Computed values

hybrid DFT (HSE06) gives KScHf₂O₆ (space group Amm2, orthorhombic) a calculated Eg (direct) of 5.638 eV.
PET-OMAD-S (machine-learned potential) predicts that Pb₂SiC (space group Cm, monoclinic) has a lowest zone-center optical phonon frequency (negative if imaginary) of 20.58 cm^-1.
MACE-MPA-0 (machine-learned potential) predicts that TaVH (space group Cm, monoclinic) (+0.5% biaxial strain in the (001) plane) has a strain energy per atom of 0.384 meV atom⁻¹ and an average of the two in-plane principal stresses (tension taken as positive) of 1.069 GPa.
PBE+D3(BJ) gives WMoSe2Te2 (space group P3m1) (+1.5% biaxial strain in the (0001) plane) (remark: doubtful) an average ε∞ of 15.89 and a long-wavelength index of refraction (isotropic average) of 3.986.
WC gives MgIn₃ (space group Pm3̄m, cubic) a DOS near EF (about ±0.2 eV) of 0.392 states/eV per atom and an average band velocity magnitude at EF of 12.71 10⁵ m/s.
PET-OMat-S (machine-learned potential) gives TiSiC2 (space group P3m1) (remark: without LO-TO splitting) a highest Γ-point phonon frequency of 806 cm^-1.
PET-OMat-S (machine-learned potential) gives TaMo2N3 (space group P-3m1) (-1.5% biaxial strain in the (10-10) plane) an atomic volume of 10.2 A^3/atom.
PET-MAD-S 1.6 (machine-learned potential) gives Na₂NBr (space group P6̄m2, hexagonal) a formation enthalpy of -0.91 eV atom⁻¹.
DFT (PBEsol) predicts that B2 ScAg has a DOS near EF (about ±0.2 eV) of 0.866 states/eV per atom, an average band velocity magnitude at EF of 4.275 10⁵ m/s, a Hill shear modulus of 36.26 GPa, a Hill-averaged Young's modulus of 96.08 GPa, a single-crystal elastic constant C11 of 122.5 GPa and a single-crystal elastic constant C12 of 75.93 GPa.
DFT (PBEsol) gives Ca₂ZnO₂Cl₂ (space group I4/mmm, tetragonal) a direction-averaged hole mass mh (harmonic mean) of 0.700 m_0.
DFT (PBE) gives Sn3C2Ge (space group I-4m2) a unit-cell edge length a of 3.841 Å, a lattice constant c of 16.46 Å, a mass density of 6.194 g cm⁻³, an average nearest-neighbor distance ⟨dNN⟩ of 2.315 Å, a minimum distance from Sn to its nearest neighbors of 2.256 Å and a first-shell Sn bond distance (max.) of 2.571 Å.
DFT (r2SCAN) predicts that RuNi (space group R3̄m, rhombohedral) (+1% biaxial strain in the (0001) plane) has an atomic volume of 12.4 A^3/atom.
DFT (PBE) predicts that a two-dimensional (2D) nanosheet of tin(II) oxide has an EA of 2.33 eV.
DFT (PBEsol) predicts that Sr3Bi4 (space group Fdd2) has an atomic volume of 35.4 A^3/atom.
EAM (force field) predicts that Fe₈Co₅Ni₃ (space group P2/m, monoclinic) (+0.8% biaxial strain in the (001) plane) (remark: doubtful: it relaxed to a cell whose proportions differ from the given one's by over 8%) has an atomic volume of 11.5 A^3/atom.
rigid-ion Morse (force field) gives ordered Ge₀.₅Si₀.₅O₂ (space group Cmmm, orthorhombic) an atomic volume of 8.9 A^3/atom.
DFT (PBEsol) gives Pt₂Ni₂SiGe₃ (space group Pm, monoclinic) (+3% biaxial strain in the (001) plane) an atomic volume of 14.7 A^3/atom.
EAM (force field) predicts that CuZr₂ (space group C2/m, monoclinic) (-3.6% biaxial strain in the (010) plane, other dimensions held) has a strain energy per atom of 22.53 meV atom⁻¹ and an average of the two in-plane principal stresses (tension taken as positive) of -4.998 GPa.
PBE0@PBE predicts that Na₆Cl₅Br (space group Cmmm, orthorhombic) (-0.5% biaxial strain in the (010) plane) has a calculated Eg (direct) of 6.840 eV.
DFT (PBE) predicts that CoPd (space group Pm3̄m, cubic) (remark: doubtful: the cell is unstable against strain in DFT) has a single-crystal elastic constant C11 of 125.6 GPa, a single-crystal elastic constant C12 of 191.8 GPa and a single-crystal elastic constant C44 of 105.9 GPa.
DFT (PBE) predicts that sphalerite-type cadmium(II) selenide has an atomic volume of 29.8 A^3/atom. In the lab, CdSe (P63mc) shows a volume of 28.05 Å³/atom (diffraction).
DFT (PBEsol) predicts that In3Ga2AlSb6 (space group P3m1) (P3m1 order with 25% unlike pairs) has a mass density of 5.422 g cm⁻³, an average nearest-neighbor distance ⟨dNN⟩ of 2.706 Å, a unit-cell edge length a of 4.475 Å and a lattice constant c of 43.84 Å.
PET-OMat-S (machine-learned potential) predicts that spinel cobalt(II,III) sulfide has an atomic volume of 14.3 A^3/atom. When it is measured, the volume is 14.84 Å³/atom (diffraction).
DFT (PBEsol) predicts that K₅AgTe₃ (space group P6̄2m, hexagonal) has a lowest zone-center optical phonon frequency (negative if imaginary) of 22.29 cm^-1.
DFT (r2SCAN) gives NaLiNb2O6 (space group R3) (-2.4% uniaxial strain along [0001], other dimensions held) a calculated Eg of 3.71 eV.
GW (G0W0 from PBE) predicts that tetragonal zirconium(IV) oxide (+2% uniaxial strain along [001], other dimensions held) has a calculated Eg of 5.62 eV. In experiments on unstrained ZrO2 (tetragonal, P42/nmc), the band gap is 5.8 eV.
SevenNet-l3i5 (machine-learned potential) gives Bi2YLuO6 (space group P3m1) a formation enthalpy of -2.32 eV atom⁻¹.
SCAN predicts that rutile CrO2 (space group P42/mnm) (remark: doubtful: it includes the strain energy of another functional's geometry) has a formation enthalpy of -2.28 eV atom⁻¹. Measurements on it find a formation enthalpy of -596.2 kJ/mol, or -2.0598 eV/atom (298 K).
MACE-MPA-0 (machine-learned potential) predicts that ReTcB₄ (space group C2/m, monoclinic) (remark: without LO-TO splitting) has a highest Γ-point phonon frequency of 662 cm^-1.
SevenNet-l3i5 (machine-learned potential) predicts that AgInTe2 (space group P-4m2) (+3.6% shear strain between [001] and [110]) has a strain energy per atom of 2.032 meV atom⁻¹ and a stress in shear of 0.518 GPa.
DFT (PBEsol) gives Na₃CaLaSe₄ (space group P4̄3m, cubic) an atomic volume of 32.1 A^3/atom.
WC predicts that Sr2FeTeO6 (space group Fm-3m) (remark: doubtful) has a DOS near EF (about ±0.2 eV) of 0.206 states/eV per atom and a spin polarisation of the electronic states near the Fermi level of -86.29 %.